Benchmark for K2Al(SO4)F3 (Pbcn)

Volume: calculated: r2SCAN 14.06 Å³/atom | measured: 13.97 Å³/atom (diffraction)